First-principles data

crystal; symmetry; case; method; remark; result; experiment
monoclinic Cd4Te3S; Cm, monoclinic; -; AM05; -; conduction-band effective mass 0.06 m0; -
orthorhombic KAu2Br3; Cmcm, orthorhombic; -; PBE+D3; -; conduction-band effective mass 0.83 m0; -
monoclinic Cr3Ru3P2; Pm, monoclinic; on the lattice of Mo3Ru3P2; r2SCAN; doubtful; "density of states within about 0.2 eV of the Fermi energy 0.773 states/eV per atom; spin polarisation in the vicinity of the Fermi level 10.03 %; largest on-site spin moment 3.222 Bohr magnetons"; -
hexagonal AlB2; P6/mmm, hexagonal; -; r2SCAN; -; mean atomic volume 8 Å^3/atom; -
orthorhombic Pb2TeS; Fmmm, orthorhombic; at 4 GPa; PBEsol; -; mean atomic volume 25 Å^3/atom; -
rhombohedral AlBiO3; R-3, rhombohedral; -; r²SCAN+D4; -; calculated direct band gap 3.770 eV; -
LaNbO4; I41/a; -; PBE; -; heat of formation -3.2 eV per atom; -
GaScAl2O6; Imm2; -; LDA; doubtful: it includes the strain energy of another functional's geometry; heat of formation -3.1 eV per atom; -
IrRh2Co3; Cm; -; PBEsol; -; mean atomic volume 12 Å^3/atom; -
Se; P3121; -; PET-MAD-S 1.6+D3(BJ) (machine-learned potential); doubtful: it relaxed to a cell whose proportions differ from the given one's by over 8%; "modulus of rigidity (Hill average) 8.03 GPa; Young's modulus (Voigt–Reuss–Hill average) 19.90 GPa; elastic stiffness coefficient c11 14.72 GPa; elastic stiffness coefficient c12 4.55 GPa; elastic stiffness coefficient c13 8.79 GPa; elastic stiffness coefficient c33 68.31 GPa"; shear modulus = 9 GPa, Young's modulus = 23.4 GPa (hexagonal, isotropic average from single-crystal elastic constants, ultrasonics), C11 = 18.7 GPa (hexagonal, single crystal, 300 K), C12 = 6.6 GPa (single crystal), C13 = 20.2 GPa (single crystal), C33 = 74.1 GPa
trigonal SnSiC2; P3m1, trigonal; P3m1 order with 12% unlike pairs; PET-MAD-S 1.6 (machine-learned potential); -; heat of formation 0.4 eV per atom; -
Ti3GeO8; P3m1; -1% biaxial strain in the (11-20) plane; PBEsol; -; conduction-band effective mass 1.33 m0; -
VTaO4; I-4m2; spins ferromagnetic; r2SCAN; -; "density of states within about 0.4 eV of the Fermi energy 0.237 states/eV per atom; spin polarisation in the vicinity of the Fermi level 90.25 %; largest on-site spin moment 1.860 Bohr magnetons"; -
tetragonal Li2Sn5; P4/mbm, tetragonal; -; PET-OMAD-S (machine-learned potential); -; mean atomic volume 23 Å^3/atom; volume = 23.56 Å³/atom (diffraction)
beta-quartz GeO2; -; -; PET-OMat-S (machine-learned potential); -; mean atomic volume 17 Å^3/atom; GeO2 (P42/mnm): volume = 9.21 Å³/atom (diffraction)
monoclinic OsFe3B4; Pm, monoclinic; -; PET-OMat-S (machine-learned potential); -; B0 238 GPa; -
tetragonal Pb2SnGe; P-4m2, tetragonal; -1% uniaxial strain along [110]; LAK; -; mean atomic volume 38 Å^3/atom; -
emplectite CuBiS2; -; -; MACE-MPA-0 (machine-learned potential); -; mean atomic volume 23 Å^3/atom; volume = 21.81 Å³/atom (diffraction)
CoCu; C2/m; -; MACE-MPA-0 (machine-learned potential); -; min. optical phonon freq. at Γ (imag. as negative) 116.4 cm⁻¹; -
InSi2TaO8; I-4m2; on the lattice of BiSi2TaO8; PBE; -; "average distance from each atom to its closest neighbor 1.761 Å; ⟨dNN⟩ (In site, 8-fold coordination) 2.321 Å"; -
cubic KInSn; F-43m, cubic; -; PBEsol; -; mean atomic volume 33 Å^3/atom; -
trigonal NiAg2In; P3m1, trigonal; at 6 GPa; PBEsol; -; "lattice parameter along the a axis 2.904 Å; c-axis length 8.571 Å; calculated density 10.33 g/cm³; average distance from each atom to its closest neighbor 2.645 Å; minimum distance from Ag to its nearest neighbors 2.610 Å; longest center-to-vertex distance in the Ag coordination polyhedron 2.904 Å"; -
orthorhombic GeSiO4; Fmmm, orthorhombic; at 12 GPa; PBEsol; -; mean atomic volume 18 Å^3/atom; -
Pb2HgS2Te; P3m1; -; PBE; -; B0 22 GPa; -